DFT results

DFT-PBEsol predicts that Ni3In2Se2 in R-3m (-0.75% biaxial strain in the (11-20) plane) has an average DOS within approximately ±0.2 eV of the Fermi level of 0.531 states/eV per atom, a strain energy of 0.850 meV atom⁻¹ and a mean in-plane normal stress in the tension-positive convention of -1.106 GPa.
DFT-r2SCAN gives CrB-type scandium monosilicide ([010] axis strained by -3%, remaining dimensions unchanged) an average DOS within approximately ±0.2 eV of the Fermi level of 0.477 states/eV per atom, a Fermi-surface average of v<sub>F</sub> of 4.664 10⁵ m/s, a strain energy of 13.70 meV atom⁻¹ and a uniaxial stress (tension positive) of -8.427 GPa.
DFT-r2SCAN gives Rh4GaAlSn2 in Pmmm (on the lattice of Co4GaAlSn2) an average DOS within approximately ±0.2 eV of the Fermi level of 0.679 states/eV per atom.
DFT (LDA) predicts that NbWS<sub>2</sub>Te<sub>2</sub> in P3m1, no. 156 has an average DOS within approximately ±0.2 eV of the Fermi level of 0.625 states/eV per atom.
DFT-PBEsol predicts that Ni<sub>2</sub>B (dinickel boride) in I4/mcm, no. 140 (uniaxial [001] strain of -2.4%) has an average DOS within approximately ±0.2 eV of the Fermi level of 0.637 states/eV per atom, a strain energy of 4.829 meV atom⁻¹ and a uniaxial stress (tension positive) of -7.545 GPa.
DFT-HSE06 gives MgZrAuPd in F-43m, no. 216 an average DOS within approximately ±0.2 eV of the Fermi level of 0.539 states/eV per atom, a Fermi-surface average of v<sub>F</sub> of 6.389 10⁵ m/s, a G<sub>VRH</sub> of 31.96 GPa, an E<sub>Hill</sub> of 88.42 GPa, a c<sub>11</sub> of 160.5 GPa and a c<sub>12</sub> of 109.2 GPa.
DFT-PBEsol predicts that ordered Hf<sub>0.75</sub>Zr<sub>0.25</sub> in P-6m2, no. 187 has an average DOS within approximately ±0.2 eV of the Fermi level of 0.881 states/eV per atom, a Fermi-surface average of v<sub>F</sub> of 3.247 10⁵ m/s, a G<sub>VRH</sub> of 50.56 GPa, an E<sub>Hill</sub> of 131.5 GPa, a c<sub>11</sub> of 178.2 GPa and a c<sub>12</sub> of 72.37 GPa.
DFT-r2SCAN gives WRu<sub>3</sub> in Cmmm, no. 65 (constrained to the WMo<sub>3</sub> lattice) an average DOS within approximately ±0.2 eV of the Fermi level of 1.803 states/eV per atom, a Fermi-surface average of v<sub>F</sub> of 2.731 10⁵ m/s, a direction-averaged Drude plasma frequency of 5.848 eV and a mean ρ<sub>0</sub> × λ over crystal directions of 5.779 10⁻¹⁶ Ω m².
DFT-HSE06 predicts that Pd3In in Pmm2 (on the lattice of Pd3Ag) has an average DOS within approximately ±0.2 eV of the Fermi level of 0.379 states/eV per atom and a Fermi-surface average of v<sub>F</sub> of 6.360 10⁵ m/s.
DFT-r2SCAN gives Ta<sub>2</sub>Nb<sub>3</sub>W in R-3m, no. 166 an average DOS within approximately ±0.2 eV of the Fermi level of 0.346 states/eV per atom.
DFT-r2SCAN gives ordered LiHgP<sub>0.5</sub>Sb<sub>0.5</sub> in R3m, no. 160 (uniaxial [1-100] strain of -0.5%) an average DOS within approximately ±0.2 eV of the Fermi level of 0.064 states/eV per atom, a strain energy of 0.099 meV atom⁻¹ and a uniaxial stress (tension positive) of -0.287 GPa.
DFT-PBEsol predicts that Cu<sub>6</sub>In<sub>2</sub>N in Fm-3m, no. 225 (constrained to the Ni<sub>6</sub>In<sub>2</sub>N lattice) has an average DOS within approximately ±0.2 eV of the Fermi level of 0.475 states/eV per atom.
DFT-PBEsol predicts that Nb<sub>3</sub>W<sub>2</sub>Mo in Amm2, no. 38 has an average DOS within approximately ±0.2 eV of the Fermi level of 0.620 states/eV per atom, a G<sub>VRH</sub> of 86.86 GPa, an E<sub>Hill</sub> of 233.1 GPa, a direction-averaged Drude plasma frequency of 7.693 eV, a mean ρ<sub>0</sub> × λ over crystal directions of 7.130 10⁻¹⁶ Ω m² and a VRH Poisson's ratio of 0.342.
DFT-HSE06 predicts that Pd<sub>4</sub>Se in P-42<sub>1</sub>c, no. 114 has an average DOS within approximately ±0.2 eV of the Fermi level of 0.342 states/eV per atom.
HSE12s gives SrNiSn<sub>2</sub>Si in I4mm, no. 107 an average DOS within approximately ±0.2 eV of the Fermi level of 0.253 states/eV per atom.
DFT-HSE06 predicts that TiRh<sub>2</sub> in Cmmm, no. 65 ((001) in-plane biaxial strain of -0.5%) has an average DOS within approximately ±0.2 eV of the Fermi level of 0.447 states/eV per atom, a strain energy of 0.836 meV atom⁻¹ and a mean in-plane normal stress in the tension-positive convention of -1.807 GPa.
r2SCAN+SOC predicts that SrAgIn<sub>2</sub>Ge in I4mm, no. 107 has an average DOS within approximately ±0.2 eV of the Fermi level of 0.209 states/eV per atom.
DFT-HSE06 gives Mo2Ta2C3 in C2/m an average DOS within approximately ±0.2 eV of the Fermi level of 0.302 states/eV per atom.
DFT-PBEsol gives Pt5In in P-62m (+1.6% biaxial strain in the (0001) plane, other dimensions held) an average DOS within approximately ±0.2 eV of the Fermi level of 1.121 states/eV per atom, a strain energy of 12.32 meV atom⁻¹ and a mean in-plane normal stress in the tension-positive convention of 7.372 GPa.
WC predicts that BaNi2As2 in P-3m1 has an average DOS within approximately ±0.2 eV of the Fermi level of 0.624 states/eV per atom.
SCAN predicts that Sn<sub>2</sub>Si in P-3m1, no. 164 has an average DOS within approximately ±0.2 eV of the Fermi level of 0.132 states/eV per atom.
DFT-HSE06 predicts that LaZrCo<sub>2</sub>Pb<sub>2</sub> in P-3m1, no. 164 has an average DOS within approximately ±0.2 eV of the Fermi level of 0.533 states/eV per atom.
OFR2 predicts that Cr<sub>5</sub>Ta in P6/mmm, no. 191 has an average DOS within approximately ±0.2 eV of the Fermi level of 0.841 states/eV per atom.
BEEF-vdW predicts that rhombohedral lanthanum ferrite in R-3c, no. 167 ((0001) in-plane biaxial strain of -1.2%) has an average DOS within approximately ±0.2 eV of the Fermi level of 0.592 states/eV per atom, a spin polarization near E<sub>F</sub> of -56.08 % and a largest atomic spin magnetic moment of 2.936 Bohr magnetons. As measured, unstrained LaFeO3 (Pnma) has an ordered moment of 4.65 μB (for Fe, 43 K, neutron powder diffraction).
DFT (LDA) predicts that MgTiCuZn in F-43m, no. 216 (at 10 GPa) has an average DOS within approximately ±0.2 eV of the Fermi level of 0.491 states/eV per atom and a Fermi-surface average of v<sub>F</sub> of 4.349 10⁵ m/s.
DFT (LDA) predicts that Mn<sub>2</sub>CoGe in F-43m, no. 216 has an average DOS within approximately ±0.2 eV of the Fermi level of 0.844 states/eV per atom, a Fermi-surface average of v<sub>F</sub> of 1.314 10⁵ m/s, a spin polarization near E<sub>F</sub> of 91.34 % and a largest atomic spin magnetic moment of 2.402 Bohr magnetons.
DFT-HSE06 predicts that Ti<sub>4</sub>WIn<sub>3</sub> in P4/mmm, no. 123 has an average DOS within approximately ±0.2 eV of the Fermi level of 0.550 states/eV per atom.
DFT (LDA) gives RhCuTe4 in P2/m (at 4 GPa) an average DOS within approximately ±0.2 eV of the Fermi level of 0.436 states/eV per atom.
TM gives Zr<sub>3</sub>PtCu<sub>2</sub>Zn<sub>3</sub> in P-62m, no. 189 an average DOS within approximately ±0.2 eV of the Fermi level of 0.915 states/eV per atom.
WC gives TiW<sub>3</sub> in Immm, no. 71 an average DOS within approximately ±0.2 eV of the Fermi level of 0.734 states/eV per atom and a Fermi-surface average of v<sub>F</sub> of 4.489 10⁵ m/s.
DFT-r2SCAN gives Zr2SSeTe2 in P3m1 an average DOS within approximately ±0.2 eV of the Fermi level of 0.122 states/eV per atom.
DFT-HSE06 gives Mo<sub>2</sub>Si<sub>3</sub>C<sub>5</sub> in R3m, no. 160 (+2% biaxial strain parallel to (0001), zero out-of-plane strain) an average DOS within approximately ±0.2 eV of the Fermi level of 0.249 states/eV per atom, a strain energy of 14.60 meV atom⁻¹ and a mean in-plane normal stress in the tension-positive convention of 10.21 GPa.